Calculated properties

strontium nitride fluoride in Fd-3m was studied in DFT (r2SCAN), where its magnetization M equals 0.00 μ_B/atom.
SiNF in Pca21 was studied in optB86b-vdW, where its atomic volume equals 11.7 Å^3/atom.
Ti2SI2 in P-3m1 (spin-restricted) was studied in rev-vdW-DF2, where its atomic volume equals 23.5 Å^3/atom.
Within r2SCAN+rVV10, AuScP2Se6 in P-31c is found to have a magnetization M of 0.00 μ_B/atom.
Within r2SCAN+U, TlPdCrF6 in F-43m is found to have a formation enthalpy of -2.25 eV atom⁻¹.
Within r2SCAN+U, FeHfO3 in Pnma is found to have a formation enthalpy of -2.76 eV atom⁻¹.
Within DFT (r2SCAN), Fe(OH)2F in P1 is found to have a formation enthalpy of -1.56 eV atom⁻¹.
ferrosoferric oxide in C2/m was studied in r2SCAN+U, where its magnetization M equals 0.86 μ_B/atom. Experiment gives Fe3O4 (magnetite, Fd-3m) a saturation moment per atom of 0.583 μB (saturation moment per formula unit).
Within hybrid DFT (HSE06), lithium metaborate in P-4m2 is found to have a calculated E_gap of 8.35 eV. In experiments on LiBO2 (P21/c), the optical gap is 7.56 eV (vacuum-UV transmission cutoff).
Within r2SCAN+rVV10, Be2ZnP2 in Ibam (spin-restricted) is found to have a ρ of 3.15 g cm⁻³ and a cohesive energy E_c of 3.56 eV atom⁻¹.
Within r2SCAN+rVV10, La4Zn2Sb5As3 in Pmm2 is found to have an atomic volume of 26.5 Å^3/atom.
CrCO3 in C2/m (double counting: following, kelvin: 600) was studied in PBEsol+DMFT at 600 K, paramagnetic, where its paramagnetic bandgap E_g calculated with DMFT equals 2.9 eV, its largest long-lived local moment of the paramagnet along a single axis from dynamical mean-field theory equals 3.9 μB and its largest instantaneous local magnetic moment along one axis from DMFT equals 3.98 μB.
plumbic chloride in P2_1/m was studied in DFT (PBE), where its formation enthalpy equals -0.73 eV atom⁻¹.
Within DFT (PBE), Zr2Co2Sn in P4/mbm is found to have an atomic volume of 17.1 Å^3/atom.
BeSc(OH)5 in Cc was studied in DFT (r2SCAN), where its clamped-ion permittivity ε_∞ computed with the r2SCAN functional equals 2.79.
Within r2SCAN+D4, GeBr3 in C2/m is found to have a magnetization M of 0.00 μ_B/atom.